Simulation summary

| Formula | Symmetry | System | Method | Remark | Result | expt. |
|---|---|---|---|---|---|---|
| Ag1 Cs2 F6 Sc1 | Fm-3m | - | GGA-PBEsol | - | formation energy from the elements -2.93 eV per atom | - |
| Ba1 Ca1 Ga1 O6 Ru1 | F-43m | - | r²SCAN | not the ground state | V/N 12.1 Å^3/atom | - |
| Ca6 Ga2 O1 | Fm-3m | - | HSE | - | V/N 26.2 Å^3/atom | - |
| CaAg2S2 | P-3m1 | - | GGA-PBEsol | - | V/N 19.8 Å^3/atom | - |
| C1 Si5 | P2/m | -2.25% biaxial strain in the (001) plane | GGA-PBEsol | - | electronic DOS in a window of about ±0.4 eV centered on the Fermi energy 0.153 states/eV per atom | - |
| wurtzite InAs | P63mc | +2% uniaxial strain along [0001] | rMS-RPBEl | - | strain energy per atom 3.476 meV/atom; uniaxial stress σ (positive in tension) 1.912 GPa | - |
| FeCoPtNi | P2/m | +2% biaxial strain in the (100) plane, other dimensions held | GGA-PBEsol | - | electronic DOS in a window of about ±0.2 eV centered on the Fermi energy 0.890 states/eV per atom; average Fermi velocity 3.221 10⁵ m/s; spin polarisation in the vicinity of the Fermi level -57.16 %; largest single-site spin moment (m_max) 2.902 μB; ⟨σ_∥⟩ (tension positive) 9.870 GPa | - |
| As1 Ca1 | P-62m | - | r²SCAN | - | V/N 26.5 Å^3/atom | volume = 26.39 Å³/atom (diffraction) |
| Co5 Pd2 W1 | Fmmm | - | MACE-MPA-0 (machine-learned potential) | - | formation energy from the elements 0.10 eV per atom | - |
| ordered Ta0.75Nb0.25Co2Ga | Pm-3m | spins ferromagnetic | MS-B86bl | - | electronic DOS in a window of about ±0.4 eV centered on the Fermi energy 0.235 states/eV per atom; spin polarisation in the vicinity of the Fermi level 95.51 %; largest single-site spin moment (m_max) 1.089 μB | - |
| Cs3Rb3Bi2 | P3m1 | - | HSE | - | cell length a 6.555 Å; lattice parameter c 11.96 Å; density 4.003 g/cc; average nearest-neighbour interatomic distance 3.872 Å | - |
| La2NiZn3 | Pmm2 | - | rMS-RPBEl | - | theoretical band gap 0.00 eV | - |
| Hf3 Pt1 Se8 | P-3m1 | -4.5% biaxial strain in the (0001) plane, other dimensions held | LDA | - | electronic DOS in a window of about ±0.4 eV centered on the Fermi energy 0.180 states/eV per atom | - |
| magnesium orthostannate (Mg2SnO4) | C2/m | +0.75% uniaxial strain along [100] | GGA-PBEsol | - | theoretical smallest valence-to-conduction band gap at the same k-point 2.721 eV | - |
| InAlPAs | P3m1 | - | r²SCAN | - | cell length a 4.071 Å; lattice parameter c 6.747 Å; density 4.248 g/cc; average nearest-neighbour interatomic distance 2.478 Å | - |
| Co1 La2 | R-3m | on the lattice of La2Rh | GGA-PBEsol | - | average nearest-neighbour interatomic distance 2.799 Å; mean distance d_avg of the 6 nearest atoms from the Co site 2.799 Å | - |